DFT results

HSE06 gives the (110) surface of La2PtN2 (I4/mmm) (10.5 Å film) a calculated band gap of 0.39 eV.

HISS gives Ag₃Pt₂Pd₃ (Amm2) a calculated band gap of 0.00 eV.

AM05 gives ordered SrPbSTe₀.₇₅Se₀.₂₅ (R3m) a calculated band gap of 1.61 eV.

HSEsol predicts that the (010) surface of SrNi2ZnF8 (Cmmm) (10.5 Å film) has a calculated band gap of 5.10 eV.

HSE06 predicts that the (11-20) surface of Zr3TiAs4 (P3m1) (9.3 Å film) has a calculated band gap of 0.00 eV.

HSE06 gives a (100)-oriented surface of AgNiCo₂ (I4/mmm) (3.6 Å film) a calculated band gap of 0.00 eV.

PBEsol predicts that Ti2Co (I4/mcm) has a calculated band gap of 0.00 eV. Experiment gives Ti2Co (Fd-3m) a band gap of 0 eV (a metal, no gap).

PBEsol+D3 predicts that the (110) surface of MgAu2Bi (P4/mmm) (9.7 Å film) has a calculated band gap of 0.00 eV.

HSE06 predicts that Cd2Sn4Se5S (Cmmm) has a calculated band gap of 0.00 eV.

r2SCAN predicts that Al₆Cu₅Rh (Cmmm) has a calculated band gap of 0.00 eV.

DD-RSH-CAM predicts that Cd₂K₂STe₂ (C2/m) has a calculated band gap of 2.79 eV.

HSEsol predicts that a slab model of the (010) surface of Al₂GaN₃ (about 14 Å thick ({110} on the underlying cubic axes), with In for the outermost Al) has a calculated band gap of 2.54 eV.

HSE06 predicts that a (100)-oriented surface of RuNiLaBaO₆ (I4̄) (5.5 Å film) (remark: doubtful: the run may have ended in a false, metastable or unconverged electronic or spin state) has a calculated band gap of 2.04 eV.

r2SCAN+rVV10 predicts that a 2D form of MoSTe (Imm2) (1 layer) has a calculated band gap of 1.28 eV.

HSE06 gives a (112̄0)-oriented surface of Zn₂MgSrSi₂ (P3̄m1) (4.2 Å film) a calculated band gap of 0.47 eV.

HISS predicts that a (112̄0)-oriented surface of ordered Mg₀.₄Cd₀.₂Zn₀.₄Se (R3m) (6.2 Å film) has a calculated band gap of 3.34 eV.

HSE06 gives Ga₂Zr₂Ti (P4/mbm) a calculated band gap of 0.00 eV.

HSE06 predicts that a (100)-oriented surface of AlAgRuTi (I4̄m2) (3.7 Å film) has a calculated band gap of 0.00 eV.

r2SCAN+D3(BJ) predicts that a (100)-oriented surface of InMg₆Ba₂ (C2/m) (15.9 Å film) has a calculated band gap of 0.00 eV.

PBEsol predicts that MoTiN (P4/nmm) has a calculated band gap of 0.00 eV.

r2SCAN predicts that a (101̄1)-oriented surface of Y₂C electride (12.2 Å film) has a calculated band gap of 0.00 eV. Measurements on bulk Y2C (R-3m) find a band gap of 0 eV (metallic, no gap).

r2SCAN gives a 2D form of ordered Hf₀.₅Ti₀.₅SSe (C2/m) (2 layers) a calculated band gap of 0.27 eV.

r2SCAN+SOC gives a 2D form of UNa₂I₆ (R3̄) (2 layers) a calculated band gap of 0.64 eV.

r2SCAN+rVV10 predicts that Ir₃NiZr₂ (R3̄m) has a calculated band gap of 0.00 eV.